At the HSE06 hybrid DFT level, CaCdO2 [P3121] shows a calculated band-gap energy of 2.90 eV. Measurements on Cd0.5Ca0.5O (alloy, Fm-3m) find an optical gap of 2.83 eV.